First-principles data

[r²SCAN] Sr2Pd2Ag [P4/mbm], Zn_Pd defect, substitution level 1/12: unit-cell parameter a = 7.637 Å, c = 4.277 Å, mean dopant–neighbour distance over the 9 closest atoms = 3.082 Å, volumetric strain based on volume per atom = 1.006 %
[r²SCAN] CsSnBi [P6_3mc]: unit-cell parameter a = 4.622 Å, c = 14.30 Å, mass per unit volume = 5.782 g/cm3, average distance from each atom to its closest neighbor = 3.311 Å, shortest interatomic distance = 3.024 Å
[r²SCAN] SrMgC2O6 [R-3], Ge_C defect, substitution level 1/8: unit-cell parameter a = 4.968 Å, c = 16.49 Å, mean dopant–neighbour distance over the 3 closest atoms = 1.679 Å, volumetric strain based on volume per atom = 2.474 %
[r²SCAN] Pt5Al3 [Pbam]: unit-cell parameter a = 5.426 Å, b = 10.79 Å, c = 3.970 Å; vs experimental value: a = 5.417, b = 10.704, c = 3.956 Å (Ge3Rh5 type, powder XRD with LaB6 standard, on the paper's own axes)
[r²SCAN+D3(BJ)] AsOF [P21/c], P substituting for O, 25% P: unit-cell parameter a = 5.306 Å, b = 4.539 Å, c = 9.334 Å, mean dopant–neighbour distance over the 2 closest atoms = 2.412 Å, volumetric strain based on volume per atom = 8.517 %
[r²SCAN] eulytine (bismuth orthosilicate): unit-cell parameter a = 10.31 Å; vs experimental value: a = 10.3 Å (eulytite, neutron diffraction)
[r²SCAN] Ba2Rh [P-3m1]: unit-cell parameter a = 4.538 Å, c = 21.61 Å, mass per unit volume = 4.880 g/cm3, average distance from each atom to its closest neighbor = 3.054 Å, shortest interatomic distance = 3.035 Å
[r²SCAN] CaLaGaSi [Amm2]: unit-cell parameter a = 4.094 Å, b = 4.557 Å, c = 11.15 Å
[r²SCAN] Sc2Ti2Sn2O [I4/mmm]: unit-cell parameter a = 4.153 Å, c = 14.91 Å, mass per unit volume = 5.668 g/cm3, average distance from each atom to its closest neighbor = 2.410 Å, shortest interatomic distance = 2.077 Å
[r²SCAN] CrIrGa2 [Fm-3m]: unit-cell parameter a = 6.081 Å
[HSE06] gamma-tellurium(IV) oxide [P2_12_12_1], Co_Te defect, substitution level 1/8: unit-cell parameter a = 4.584 Å, b = 5.042 Å, c = 8.813 Å, mean dopant–neighbour distance over the 4 closest atoms = 1.789 Å, volumetric strain based on volume per atom = 4.216 %
[PBEsol] TiIrCo4 [F-43m], Nb_Ti defect, 12.5% Nb substitution: unit-cell parameter a = 6.562 Å, mean dopant–neighbour distance over the 16 closest atoms = 2.760 Å, volumetric strain based on volume per atom = 0.188 %